DFT results

trigonal NbSnSSe3 (P3m1, No. 156) / r2SCAN+rVV10 / volume 23.1 Å³ per atom
tetragonal Fe3Ni2 (I4/mmm, No. 139) / HSE06 / volume 11.8 Å³ per atom
tetragonal VW2 (I4/mmm, No. 139) / TM / volume 14.9 Å³ per atom
orthorhombic CaAlSi (Imma, No. 74) / PET-OMAD-S (machine-learned potential) / volume 19.0 Å³ per atom
2H-YCuO2 / r2SCAN+rVV10 / volume 15.2 Å³ per atom
orthorhombic Hf3MoC4 (Cmmm, No. 65) / SOGGA / volume 11.5 Å³ per atom
tetragonal Ba2SrLa3Ca6 (I4mm, No. 107) / r²SCAN / volume 46.0 Å³ per atom
D03 Fe3Ga, at p = 2 GPa / HSE06 / volume 12.7 Å³ per atom [measured: Fe3Ga (Pm-3m) at ambient pressure: volume 12.67 Å³/atom (diffraction)]
hexagonal Li2Sr2PAs (P-6m2, No. 187) / HSE06 / volume 22.9 Å³ per atom
cubic Sc2C (Fd-3m, No. 227) / r2SCAN+SOC / volume 17.7 Å³ per atom
α-Al4SiC4, under uniaxial strain of +0.75% in the [11-20] direction / PET-OMat-S (machine-learned potential) / volume 11.4 Å³ per atom [measured: unstrained Al4SiC4 (P63mc): volume 11.20 Å³/atom (298 K, diffraction)]
tetragonal KNaLiVTe4 (I-4, No. 82) / r²SCAN / volume 34.6 Å³ per atom
hexagonal Lu2CN2O2 (P6_3/mmc, No. 194) / PBEsol / volume 12.9 Å³ per atom
monoclinic Cd7S2Se2Te3 (C2/m, No. 12) / HSE06 / volume 24.5 Å³ per atom
trigonal MgCdSTe (P3m1, No. 156), under uniaxial strain of -0.5% in the [0001] direction / PET-OMat-S+D3(BJ) (machine-learned potential) / volume 28.6 Å³ per atom
chalcostibite CuSbS2 (Pnma, No. 62) / PET-OMat-S (machine-learned potential) / volume 21.2 Å³ per atom [measured: volume 20.70 Å³/atom (diffraction)]
orthorhombic Ba2Zn4Al2SiGe (Amm2, No. 38) / r²SCAN / volume 21.7 Å³ per atom
rhombohedral Ge5Si3C2 (R3m, No. 160) / HSE03 / volume 17.5 Å³ per atom
orthorhombic Ra2Be4AsP3 (Amm2, No. 38) / PBEsol / volume 18.7 Å³ per atom
monoclinic ScGa2 (P2_1/m, No. 11) / PBEsol / volume 17.8 Å³ per atom [measured: ScGa2 (Imma): volume 18.06 Å³/atom (diffraction)]
MgO (Fm-3m), +0.5% uniaxial strain along [111] / WC / volume 9.4 Å³ per atom [measured: unstrained MgO (Fm-3m): volume 9.34 Å³/atom (296 K, diffraction)]
cubic Sr8RuIr3 (Pm-3m, No. 221) / SevenNet-0 (machine-learned potential) / volume 32.8 Å³ per atom
monoclinic CsRbAuF6 (Cm, No. 8), +2% equibiaxial strain in (010) / HSE06 / volume 19.7 Å³ per atom
tetragonal TaNbCo4Al6 (I4/mmm, No. 139), -0.5% equibiaxial strain in (100) / BEEF-vdW / volume 13.2 Å³ per atom
monoclinic Sn2GeSe3 (Cm, No. 8) / r²SCAN / volume 26.7 Å³ per atom
rock-salt GaAs / r²SCAN / volume 18.9 Å³ per atom [measured: GaAs (F-43m): volume 22.59 Å³/atom (diffraction)]
tetragonal BaSn2S3 (I4/mmm, No. 139) / PBEsol / volume 26.7 Å³ per atom [measured: BaSn2S3 (P21/m): volume 26.70 Å³/atom (diffraction)]
trigonal Zr2WN3 (P-3m1, No. 164) / PET-OMat-S (machine-learned potential) / volume 11.4 Å³ per atom
orthorhombic Zr2Nb2CO3 (Cmmm, No. 65) / r²SCAN / volume 11.8 Å³ per atom
rhombohedral BaCN2 (R-3m, No. 166), -0.5% equibiaxial strain in (0001) / PBEsol / volume 19.9 Å³ per atom
tetragonal AuGaSe2 (I-42m, No. 121) / PBEsol / volume 25.8 Å³ per atom
cubic Sr4Po3S (Pm-3m, No. 221) / PET-MAD-S 1.6 (machine-learned potential) / volume 36.8 Å³ per atom